As2 Ca3 P1 [#189] was studied in HSE06 hybrid DFT, where its theoretical energy gap equals 0.48 eV.
Within HSE06 hybrid DFT, Ba2 Cu2 Se5 Th1 [#12] is found to have a theoretical energy gap of 1.37 eV.
Within HSE06 hybrid DFT, Cr1 Na1 P2 S6 [#14] is found to have a theoretical energy gap of 2.86 eV.
Within HSE06 hybrid DFT, kyanite (Al₂SiO₅) [#2] is found to have a theoretical energy gap of 7.76 eV. Experiment gives it a band gap of 9.4 eV (kyanite, 300 K, normal-incidence specular reflectance).
LiDyOSe [P4/nmm] was studied in HSE06 hybrid DFT (remark: 4f levels left out), where its theoretical energy gap equals 3.50 eV.
Within HSE06 hybrid DFT, Ga2 Ge1 N4 Zn1 [#31] is found to have a theoretical energy gap of 3.27 eV. Experimentally, Ga2 Ge1 N4 Zn1 (alloy, P63mc) has a band gap of 3.02 eV.
Au1 Na1 O2 [#63] was studied in HSE06 hybrid DFT, where its theoretical energy gap equals 2.77 eV.
Within GW (G₀W₀@r2SCAN), Ge1 P2 S6 [#146] (start: r²SCAN) is found to have a theoretical energy gap of 1.97 eV.
Within r2SCAN meta-GGA, tetragonal Ru₂Si₃ is found to have a theoretical energy gap of 0.52 eV. As measured, it has a band gap of 0.44 eV (tetragonal (high-temperature), high-temperature phase, from resistivity, resistivity vs temperature).
FeTi2O5 [Cmcm] was studied in r2SCAN+U, where its theoretical energy gap equals 1.46 eV.
Na3 O6 Sr2 Ta1 [#70] was studied in PBE0, where its theoretical energy gap equals 6.07 eV.
SrGa2Se2S2 [Cccm] was studied in HSE06 hybrid DFT, where its theoretical energy gap equals 3.23 eV.
Al1 Co1 Ni6 [#225] was studied in r2SCAN meta-GGA, where its theoretical energy gap equals 0.00 eV.
Within r2SCAN meta-GGA, Co1 Mg2 Nb2 O8 [#15] is found to have a theoretical energy gap of 1.51 eV.
Within GGA-PBEsol, Co1 Ga4 Sr1 [#51] is found to have a theoretical energy gap of 0.00 eV.
Ag2 Ca1 S4 Sn1 [#121] was studied in HSE06 hybrid DFT, where its theoretical energy gap equals 2.10 eV.